Computed values

Crystal & Symmetry & Case & Theory & Result & expt. \\
\hline
RuCoPdNi & Pmmm & - & r2SCAN & density of states within about 0.2 eV of the Fermi energy 0.446 states/eV per atom; mean Fermi velocity ⟨v_F⟩ 5.077 10⁵ m/s; degree of spin polarisation around E_F -26.37 %; maximum spin magnetic moment on a single atom 2.254 μB & - \\
HfZrSi3 & Cc & -3.6% biaxial strain in the (001) plane & PBE & density of states within about 0.2 eV of the Fermi energy 0.455 states/eV per atom; ΔE vs. the undeformed cell 16.29 meV per atom; mean biaxial stress (tension positive) -3.395 GPa & - \\
Hf2PtZn & P4mm & at the lattice parameters of Ti2PtZn & revPBE & density of states within about 0.2 eV of the Fermi energy 0.517 states/eV per atom; mean Fermi velocity ⟨v_F⟩ 4.531 10⁵ m/s & - \\
B1 NbC & - & - & PBE & density of states within about 0.2 eV of the Fermi energy 0.371 states/eV per atom; mean Fermi velocity ⟨v_F⟩ 8.034 10⁵ m/s; polycrystalline shear modulus in the Voigt-Reuss-Hill approximation 207.7 GPa; VRH-averaged elastic modulus E 507.6 GPa; elastic modulus C11 674.5 GPa; elastic modulus C12 119.3 GPa & shear modulus = 188 GPa (B1, 300 K), Young's modulus = 488 GPa (room-temperature experiment of Brown et al. 1966), C11 = 620 GPa (rock salt, single crystal), C12 = 200 GPa (rock salt, single crystal) \\
Tl2SbBi & P4/mmm & - & PBE+D3(BJ) & density of states within about 0.2 eV of the Fermi energy 0.467 states/eV per atom & - \\
Cu2IrGa & Fm-3m & at the lattice parameters of Cu2CoGa & PBE & density of states within about 0.2 eV of the Fermi energy 0.407 states/eV per atom; mean Fermi velocity ⟨v_F⟩ 7.331 10⁵ m/s & - \\
Ba2MgOsO6 & Fm-3m & at 3 GPa & r2SCAN & density of states within about 0.2 eV of the Fermi energy 0.414 states/eV per atom; degree of spin polarisation around E_F 99.96 %; maximum spin magnetic moment on a single atom 0.885 μB & - \\
TiCo2Al & P4/mmm & uniaxially strained by -1.5% along [001] & PBE & density of states within about 0.2 eV of the Fermi energy 0.536 states/eV per atom; mean Fermi velocity ⟨v_F⟩ 2.985 10⁵ m/s; degree of spin polarisation around E_F 28.92 %; maximum spin magnetic moment on a single atom 0.507 μB & unstrained TiCo2Al (Fm-3m): ordered moment = 0.35 μB (for Co) \\